formula, symmetry, system, functional, remark, result, measured
Zn4SSe3, R3m, -, HSE06, -, calculated band gap E_g 2.5 eV, -
lucabindiite (As4ClKO6), -, -, HSE06, -, calculated band gap E_g 4.6 eV, -
Sr5MgS6, C2/m, +1.2% uniaxial strain along [010], HSE06, without LO-TO splitting, highest Γ-point phonon frequency 263 cm-1, -
trigonal AlFe2, P-3m1, -, MACE-MPA-0 (machine-learned potential), -, V/N 12 Å3/atom, -
PdTe5, P2/m, +1.8% shear strain between [100] and [010], HSE06, -, min. optical phonon freq. at Γ (imag. as negative) 43.03 cm-1, -
rhombohedral Be2STe4Zn3, R3m, -, HSE06, -, calculated minimum direct energy gap 1.874 eV; m_h* (harmonic average over directions) 0.296 mₑ, -
hexagonal AlGeSc, P-62m, -, PBEsol, -, electron-phonon resistivity at 300 K 89 micro-ohm cm, -
AlGa3Se4, C2, -, SevenNet-0 (machine-learned potential), without LO-TO splitting, highest Γ-point phonon frequency 356 cm-1, -
cubic LiNiPbSc, F-43m, -, rVV10, -, compression modulus 80 GPa, -
trigonal Be3Cd3S5Se, P3m1, -, HSE06, -, calculated band gap E_g 2.4 eV, -
2H-vanadium disulfide, P6_3/mmc, -, r2SCAN+rVV10, -, DOS within ~0.2 eV of E_F 0.155 states/eV per atom; spin polarisation of the electronic states near the Fermi level -56.96 %; largest atomic spin magnetic moment 0.962 μB, -
tetragonal BaCaH2N2, I4_1md, -, TPSS, -, calculated band gap E_g 1.5 eV, -
orthorhombic Al2GaN4Sc, Cmmm, +2% biaxial strain in the (100) plane, PBEsol, -, min. optical phonon freq. at Γ (imag. as negative) 170.4 cm-1, -
tetragonal F4HgSr, P4/mmm, -, BLYP, doubtful: the cell is unstable against strain in DFT, Voigt–Reuss–Hill shear modulus 13.69 GPa; Hill-averaged Young's modulus 39.02 GPa; C11 122.9 GPa; C12 74.18 GPa; C13 62.09 GPa; C33 142.9 GPa, -
rhombohedral MoNb3S8, R3m, +1.5% biaxial strain in the (0001) plane, r2SCAN+D3(BJ), -, V/N 19 Å3/atom, -
antiperovskite AuCa3N, -, +2.4% uniaxial strain along [001], r2SCAN, -, V/N 23 Å3/atom, unstrained AuCa3N (Pm-3m): volume 22.42 Å³/atom (diffraction)
tetragonal CoIrW2, P4/mmm, -, r2SCAN+SOC, -, V/N 14 Å3/atom, -
Ca3Zn, Pm-3m, -, PBEsol, -, min. optical phonon freq. at Γ (imag. as negative) 55.87 cm-1, -
MgZn4SSe4, R3m, -, LDA, -, E_form -0.8 eV per atom, -
trigonal S2Se4Zr3, P3m1, -, optB88-vdW, -, average electron effective mass 0.53 mₑ, -
tetragonal Sn2TiV5, P-4m2, -, r2SCAN+SOC, doubtful: it includes the strain energy of another functional's geometry, E_form -0.1 eV per atom, -
tetragonal PSiTa, P4/nmm, on the lattice of TaSiAs, PBEsol, -, "DOS within ~0.2 eV of E_F 0.251 states/eV per atom; intraband plasma frequency ω_p (isotropic average) 2.647 eV; in-plane Drude plasma frequency 2.602 eV; ħω_p,c 2.735 eV; bulk resistivity × MFP, directional mean 30.46 10⁻¹⁶ Ω m²; ρλ perpendicular to the c-axis 30.14 10⁻¹⁶ Ω m²", -
hexagonal CHfSZr, P6_3mc, -, PBEsol, -, electron-phonon resistivity at 300 K 13 micro-ohm cm, -
thortveitite (scandium disilicate), -, +3% biaxial strain in the (100) plane, PBEsol, -, V/N 12 Å3/atom, unstrained Sc2Si2O7 (C2/m): volume 11.47 Å³/atom (diffraction)
cubic IrLiSiZr, F-43m, -, PET-MAD-S 1.6 (machine-learned potential), -, E_form -0.8 eV per atom, -
tetragonal As2BrIZn4, I-4, -, evGW0@r2SCAN, -, calculated band gap E_g 2.5 eV, -
BaSn2Ge2, I4/mmm, -, r2SCAN, -, ρ × λ parallel to the c axis 29.37 10⁻¹⁶ Ω m², -
trigonal As2Lu3S, P-3m1, -, revTPSS, -, calculated band gap E_g 0.0 eV, -
trigonal CdS2SeZn2, P3m1, -, HSE06, -, calculated minimum direct energy gap 2.302 eV, -
tetragonal Co2SbSiY, I4mm, -, SevenNet-l3i5 (machine-learned potential), -, Voigt–Reuss–Hill shear modulus 45.36 GPa; Hill-averaged Young's modulus 120.7 GPa; C11 176.4 GPa; C12 83.52 GPa; C13 95.57 GPa; C33 163.3 GPa, -
Cu2HgGeSTe2Se, Cm, on the lattice of Cu2HgSiSTe2Se, PBEsol, without LO-TO splitting, highest Γ-point phonon frequency 324 cm-1, -
tetragonal Au2CuZn, P4mm, -, PET-OMat-S (machine-learned potential), -, C11 112.0 GPa; C12 118.6 GPa; C13 121.3 GPa; C33 140.3 GPa; C44 47.98 GPa, -